According to r2SCAN, MnLiAs (P-62m) has a volume per atom of 17 A^3/atom. In experiments on MnLiAs (P4/nmm), the volume is 18.72 Å³/atom (diffraction). According to PBE, EuNi4B (P6/mmm) has a formation enthalpy of -0.3 eV/atom. At the r2SCAN level, ReErSi3 (P63/mmc) shows a formation enthalpy of -0.4 eV/atom. According to r²SCAN0, SiB2O5 (C2) has a calculated minimum direct band gap of 10.33 eV and a mass per unit volume of 3.15 g/cm^3. According to PBE, LiScAl2 (F-43m) has a net spin moment of 0.0 μB per atom. According to a study of an altermagnet's splitting in HSE06 (with r²SCAN+U+rVV10's k-mesh correction), Fe2Br5F (C2/c) (remark: from a coarse k-mesh) has a HSE06-calculated average altermagnetic (AM) splitting of opposite-spin bands of 0.040 eV. At the r2SCAN level, Rh2LaP2 (I4/mmm) shows a mass per unit volume of 7.59 g/cm^3, an E_hull (compound itself excluded from the hull) of 58 meV/atom, an energy of cohesion of 5.49 eV/atom and a DOS at E_F of 0.84 per eV per atom. At the r2SCAN level, VBiSrO5 (P-1) shows a net spin moment of 0.0 μB per atom. At the RPBE against the same mixture level, KO3 (I4/mcm) (compare: mixture) shows a RPBE formation energy with respect to the mixture of competing phases of 31 meV/atom. According to r²SCAN+D4, Nb4Te4I3Cl9 (P1) has a mass per unit volume of 4.39 g/cm^3 and an E_hull (compound itself excluded from the hull) of 35 meV/atom. According to r2SCAN, U2KSe6 (Immm) has a volume per atom of 28 A^3/atom. When it is measured, the volume is 27.17 Å³/atom (153 K, diffraction). According to r²SCAN+U, Fe2CoSiO6 (R3) has a volume per atom of 9 A^3/atom. According to r2SCAN, Be7BP3 (R3m) has a net spin moment of 0.0 μB per atom. At the r2SCAN level, InPd (Pm-3m) shows a K_0 of 134 GPa. According to PBE, orthorhombic MgSiN2 (Pna21) has a net spin moment of 0.0 μB per atom. According to r²SCAN+U, CrCoAgF6 (Pc) has a volume per atom of 13 A^3/atom. According to r²SCAN+rVV10, BiPbO2F (Pnma) has a volume per atom of 17 A^3/atom. At the PBE level, Pb2Pd3S2 (Imma) shows a formation enthalpy of -0.4 eV/atom. At the r2SCAN level, In4Ni3Sc3 (Im-3m) shows a mass per unit volume of 6.70 g/cm^3, an energy of cohesion of 3.91 eV/atom and a DOS at E_F of 0.60 per eV per atom. At the r²SCAN+rVV10 level, IrTe6Br3 (R-3c) shows a mass per unit volume of 6.42 g/cm^3, an E_hull (compound itself excluded from the hull) of -34 meV/atom and an energy of cohesion of 3.03 eV/atom. According to PBEsol+DMFT at 600 K with a fixed double counting, paramagnetic, Cu2NiMn2 (I4/mmm) (double counting: fixed, kelvin: 600) has a paramagnetic DMFT band gap of 0.0 eV, a largest PM-state long-lived site magnetic moment along one axis calculated with DMFT of 3.6 μ_B and a largest unscreened (instantaneous) local moment along one axis within DMFT of 3.77 μ_B. According to r2SCAN, CsReBr4 (P4/mmm) has a formation enthalpy of -1.0 eV/atom. As measured, Cs2Re2Br8 (phase not stated) has a formation enthalpy of -1171 kJ/mol (from heat of oxidation in aqueous bromate, solution calorimetry). According to r²SCAN, from the elastic constants, L12 SnMg3 has a longitudinal sound velocity v_l (polycrystalline average) of 4.89 km/s, a v_t (polycrystal) of 2.81 km/s and a Debye characteristic temperature from elastic data of 330 K. According to r2SCAN, U2ScB3N3 (Cmcm) has a net spin moment of 0.0 μB per atom. At the PBEsol level, Na3CaS2O8F (I222) shows a mass per unit volume of 2.59 g/cm^3. According to HSE06, NaAgC2N2 (P63/mmc) has a calculated minimum direct band gap of 3.87 eV. According to r2SCAN, Ti3NaTeS4 (P21/m) has a mass per unit volume of 3.84 g/cm^3, an E_hull (compound itself excluded from the hull) of 19 meV/atom, an energy of cohesion of 4.72 eV/atom and a DOS at E_F of 0.29 per eV per atom. At the HSE06 level, Cu2KRbF6 (P4/m) shows a net spin moment of 0.0 μB per atom. According to HSE06, BeCO3 (Ama2) has a volume per atom of 10 A^3/atom. At the r²SCAN+rVV10 level, Pb2TlKS3 (C2) shows a mass per unit volume of 6.49 g/cm^3 and an energy of cohesion of 3.39 eV/atom. At the PBEsol level, Cu4AsTe3 (Cmm2) shows a mass per unit volume of 7.20 g/cm^3 and a DOS at E_F of 0.36 per eV per atom. At the PBEsol, quasi-harmonic to first order level, Zn5Ca3Ge (Imm2) shows an average linear thermal expansion coefficient at 300 K (PBEsol) of 20.7 ppm/°C and a mode-averaged Grüneisen parameter at 300 K calculated with the PBEsol functional of 1.62.